Simulation summary

Calculations on SrTiO3 (strontium titanium trioxide) (Amm2) ((010) in-plane biaxial strain of +2%) with DFT-r2SCAN yield a theoretical band gap of 2.22 eV. In experiments on unstrained SrTiO3 (perovskite), the band gap is 3.2 eV (approximate value).
With mBJ, we obtain for ordered SnS0.375Se0.625 (C2/m) (in the Ge8S3Se5 lattice) a theoretical band gap of 0.00 eV.
With GFN1-xTB (tight binding), we obtain for ordered W0.5Mo0.5S1.75Se0.25 (P3m1) (external pressure of 1.5 GPa) (remark: doubtful: it relaxed to a cell whose proportions differ from the given one's by over 8%) a theoretical band gap of 0.77 eV.
With LAK, we obtain for Mo5Ni (Cmmm) (external pressure of 7.5 GPa) a theoretical band gap of 0.00 eV.
With DFT-PBEsol, we obtain for AlBN2 (P-4m2) ((100) in-plane biaxial strain of -1%) a theoretical band gap of 2.80 eV.
With GLLB-SC, we obtain for Cd3S2Se (P3m1) a theoretical band gap of 1.61 eV.
With DFT-PBEsol, we obtain for ordered Mg0.5Zn0.5O (Pmc21) (+1.6% [100] uniaxial strain) a theoretical band gap of 2.00 eV. Experiment gives Mg0.5Zn0.5O (alloy, P63mc) a band gap of 4.5 eV (film).
Calculations on HfWO4 (Cmmm) (on the lattice of HfVO4) with DFT-PBEsol yield a theoretical band gap of 0.00 eV.
With DFT-r2SCAN, we obtain for an ultrathin sheet of CdMnCl4 a theoretical band gap of 3.05 eV.
Calculations on Al2ScIn3N6 (C2) with rSCAN yield a theoretical band gap of 2.14 eV.
With DFT-r2SCAN, we obtain for seifertite (silicon(IV) oxide) a theoretical band gap of 6.58 eV. Measurements on SiO2 (α-quartz, P3121) find a band gap of 8.9 eV.
Calculations on W5Te8 (P-3m1) with DFT-PBEsol yield a theoretical band gap of 0.00 eV.
With WC, we obtain for BaSnTi2O6 (Amm2) a theoretical band gap of 1.22 eV.
Calculations on Mg2ZnO3 (P-6m2) (+1% biaxial strain in the (0001) plane) with PBE+D2 yield a theoretical band gap of 1.96 eV.
Calculations on GaIn2BN4 (Pm) with HSEsol yield a theoretical band gap of 1.79 eV.
Calculations on an ultrathin sheet of NbSTe (in the PtSTe lattice) with DFT-PBE yield a theoretical band gap of 0.00 eV.
With DFT-PBE, we obtain for NaHg4As3 (P4/mmm) a theoretical band gap of 0.00 eV.
With PBE0@PBE, we obtain for ordered Sn0.25Ge0.25Si0.5O2 (Pmmm) ((001) in-plane biaxial strain of +1%) a theoretical band gap of 4.51 eV.
With DFT-PBE, we obtain for AgTlTeO3 (Iba2) (+2.25% [100]/[010] shear strain) a theoretical band gap of 2.03 eV.
With rVV10, we obtain for AlNbZr2H6 (Amm2) (at 1.5 GPa) a theoretical band gap of 0.00 eV.
Calculations on HfSiO4 (R-3m) with DFT-HSE06 yield a theoretical band gap of 5.33 eV. As measured, HfSiO4 (amorphous) has a band gap of 6.0 eV.
With DFT-HSE06, we obtain for ordered W0.5Mo0.5SeTe (P3m1) ((0001) in-plane biaxial strain of -0.5%) a theoretical band gap of 1.03 eV.
Calculations on an ultrathin sheet of TaSe2 (tantalum(IV) selenide) (uniaxial strain of -2% in the sheet plane, transverse to the shortest primitive vector) with DFT-PBE yield a theoretical band gap of 0.00 eV.
With DFT (LDA), we obtain for Mg2C (magnesium methanide) (Fm-3m) a theoretical band gap of 0.77 eV.